NaTiS<sub>2</sub> (sodium titanium disulfide) (R-3m) was studied in PBEsol, where its Debye temperature from elastic constants equals 461.6 K. BeSe<sub>2</sub>Zn (R3m) (+1% (0001) biaxial strain) was studied in PBE, where its m<sub>e</sub>* equals 0.16 m0. alpha-lithium aluminum oxide (-0.8% (11-20) biaxial strain) was studied in MACE-MPA-0 (machine-learned potential), where its E<sub>strain</sub> equals 1.214 meV/atom and its mean in-plane normal stress in the tension-positive convention equals -2.972 GPa. Within PBEsol, rock salt barium telluride (Fm-3m) (uniaxial [110] strain of -0.75%) is found to have a volume per atom of 41.8 Å³ per atom. Measurements on unstrained BaTe (Fm-3m) find a volume of 42.62 Å³/atom (diffraction).